Computed values

## Sc3CO2 in C2/c
r2SCAN meta-GGA results
resistivity at 300 K of a square wire 8 nm wide in r2SCAN: 31.0 μΩ cm

## ScMo2O6 in #136
HSE06 hybrid DFT results
density: 5.41 g/cm³
energy above competing phases: 72 meV/atom

## TiNb2O6 in Pmn21
HSEsol results
volume: 11.0 Å³ per atom

## Zr10In3Bi3 in #189
r2SCAN meta-GGA results
magnetic moment: 0.00 μB per atom

## LuO(OH) in #11
HSE06 hybrid DFT results
remark: without LO-TO splitting
highest zone-center phonon: 3880 cm⁻¹

## Ba3Lu4O9 in #146
r2SCAN meta-GGA results
static dielectric constant: 29.0

## Ti2Nb5 in #139
r2SCAN meta-GGA results
density: 7.44 g/cm³
energy above competing phases: 29 meV/atom
cohesive energy: 5.90 eV/atom
states at Fermi level: 1.48 per eV per atom

## Zr6PtSb2 in #189
r2SCAN meta-GGA results
formation energy: -0.82 eV per atom

## beta-ZnMoO4
r2SCAN meta-GGA results
volume: 10.9 Å³ per atom
experiment: ZnMoO4 (P-1): volume = 14.27 Å³/atom (diffraction)

## ordered CdTe0.2S0.8 in #119
perturbation theory (r2SCAN) results
electronic permittivity, as AMSET was given it: 6.0

## KAsTeO6 in #149
HSE06 hybrid DFT results
calculated least direct gap: 5.25 eV
density: 4.25 g/cm³
energy above competing phases: -74 meV/atom

## CeThSi4 in #119
r2SCAN meta-GGA results
remark: the magnetic order is undecided
magnetic moment: 0.00 μB per atom

## CdSc2S4 thiospinel
r2SCAN meta-GGA results
shear modulus: 27 GPa
Young's modulus: 72 GPa

## NdSiBO5 in P31
r2SCAN meta-GGA results
volume: 11.2 Å³ per atom

## La3BiTe2 in P-3m1, (01-13) surface
r2SCAN meta-GGA results
surface energy: 0.63 J/m²

## Sr2MnSbO6 in I4/m
Boltzmann equation in r2SCAN results
share of the lattice thermal conductivity that is tunnelling between modes at 300 K by the Boltzmann equation in r2SCAN: 8.94 %
mean width of the phonons, as a share of their frequency, at 300 K by the Boltzmann equation in r2SCAN: 2.90 %

## CuMg2InSe4 in #8
r2SCANh results
calculated least direct gap: 0.89 eV
calculated band gap with spin-orbit coupling: 0.88 eV
density: 4.44 g/cm³
energy above competing phases: 32 meV/atom

## Ag2Au8In in #12
r2SCAN meta-GGA results
phonon-limited resistivity at 300 K: 7.7 μΩ cm

## ordered Mg0.5Hg0.5Se in #31
r2SCAN meta-GGA results
density: 5.71 g/cm³
energy above competing phases: 16 meV/atom
cohesive energy: 2.66 eV/atom

## Sr5Cr5O14 in #166
r2SCAN+U results
density: 5.07 g/cm³
energy above competing phases: 19 meV/atom
states at Fermi level: 0.39 per eV per atom

## Sc5Si2Sb2 in #64, (100) face
r2SCAN meta-GGA results
surface energy: 0.70 J/m²

## CsTl4Sb2 in Cmmm
r2SCAN+rVV10 results
volume: 34.8 Å³ per atom

## Ca2InTaO6 in #14
HSE06 hybrid DFT results
calculated least direct gap: 5.85 eV

## MnCo8 in #139, (301) face
r2SCAN meta-GGA results
work function: 4.87 eV